DFT results

Formula	Symmetry	System	Functional	Remark	Result	experiment
tetragonal Mg4Na2Cs2SbAs3	No. 107	-2.4% biaxial strain parallel to (001)	PET-OMAD-S (machine-learned potential)	-	average volume per atom 29.1 Å3/atom	-
zinc-blende GaBi	F-43m	-	optB88-vdW	-	average volume per atom 34.1 Å3/atom	-
CsCuTe	P-6m2	-	PET-OMat-S (machine-learned potential)	-	softest optical mode frequency at q = 0 (negative if unstable) 54.19 1/cm	-
monoclinic Ta2Ti2C3	No. 12	-	HSE06	-	ΔH_f -0.94 eV per atom	-
AuNiSn	P4/nmm	-	MS-B86bl	-	calculated energy band gap 0.00 eV	-
trigonal Mg3HgSTe3	No. 156	-	HSE12	-	CBM effective mass 0.15 m_e	-
MgCoO2	P4/mmm	-	PBEsol	not the ground state	speed of sound (longitudinal, polycrystalline) 7.059 km s⁻¹; S-wave velocity of the polycrystalline material 3.747 km s⁻¹; θ_D from elastic constants 598.5 K	-
tetragonal ZnHg2CdTe4	No. 82	-	PBEsol	-	average volume per atom 32.6 Å3/atom	-
rhombohedral HgCd3Te4	No. 160	+1.5% [1-100] uniaxial strain	PET-OMat-S (machine-learned potential)	-	E_strained − E_unstrained 0.935 meV atom⁻¹; σ (uniaxial, tension positive) 0.558 GPa	-
K2FeGeTe4	I-42m	-	r²SCAN	-	calculated energy band gap 0.20 eV	-
tetragonal MgSr4Ba	No. 123	-	r²SCAN	-	a-axis lattice constant 4.352 Å; c-axis lattice parameter 16.41 Å; mass density 2.735 g/cc; nearest-neighbor distance averaged over all atoms 3.983 Å; avg. distance from Sr to its 13 NNs 4.252 Å	-
BaSr2CaPt	P4/mmm	-	r²SCAN	-	ΔH_f -0.44 eV per atom	-
tetragonal Zn4MgS3Te2	No. 119	-	PBEsol	doubtful	mean high-frequency relative permittivity 6.834; lattice thermal conductivity at 300 K, averaged over x, y and z 5.180 W/mK; κ_L (⊥ c, 300 K) 6.545 W/mK; isotopically pure lattice thermal conductivity κ_pure at 300 K, averaged over x, y and z 5.300 W/mK; orientationally averaged refractive index in the long-wavelength limit 2.614	-
trigonal Ga2PSb	No. 156	+0.5% [1-100] uniaxial strain	r2SCAN+SOC	-	average DOS within approximately ±0.2 eV of the Fermi level 0.022 states/eV per atom	-
tetragonal NbTa2V3C6	No. 99	-	HSE12	-	average DOS within approximately ±0.4 eV of the Fermi level 0.295 states/eV per atom	-
monoclinic HgSr2O2Cl2	No. 12	-	HSE06	-	calculated energy band gap 4.99 eV	-
Heusler SnRu2Mn	-	-	LDA	not the ground state	total magnetic moment per atom 0.76 Bohr magnetons per atom	-
orthorhombic PbHgAg2Se2Te2	No. 42	-	PET-OMAD-S (machine-learned potential)	-	ΔH_f -0.06 eV per atom	-
hexagonal InPt5	No. 189	under biaxial strain of +1.6% in the (0001) plane, other dimensions fixed	HSE06	-	calculated energy band gap 0.00 eV	-
Na2SnBr4	Cmmm	-	PBEsol	-	ΔH_f -1.34 eV per atom	-
monoclinic CdSbP	No. 5	+0.5% [100] uniaxial strain	HSE06	-	a-axis lattice constant 4.795 Å; unit-cell edge length b 11.56 Å; c-axis lattice parameter 6.262 Å; mass density 5.441 g/cc; nearest-neighbor distance averaged over all atoms 2.466 Å; minimum first-shell coordination distance d_min of Cd 2.659 Å	-
SiSe2	I-42d	-	r²SCAN	without LO-TO splitting	maximum zone-center phonon frequency (no LO-TO splitting) 448 1/cm	SiSe2 (bulk chain structure of edge-sharing tetrahedra, Ibam): highest zone-centre phonon 515 cm⁻¹ (Raman)
orthorhombic Al2NP	No. 26	at a pressure of 8 GPa	PBEsol	-	average volume per atom 13.9 Å3/atom	-
cubic SnCoMn2	No. 216	under biaxial strain of +2% in the (111) plane, other dimensions fixed	HSE06	doubtful: the run may have ended in a false, metastable or unconverged electronic or spin state	total magnetic moment per atom 2.35 Bohr magnetons per atom	unstrained SnCoMn2 (F-43m): saturation moment per atom 0.745 μB (polycrystal, 5 K, SQUID)